How well do first-principles methods describe C6H11ClNO2Rh (P-1)?

### Volume
| source | value | notes |
|---|---|---|
| experiment | 11.19 Å³/atom | 180 K, diffraction |
| r2SCAN+rVV10 | 10.42 Å³/atom | calculated |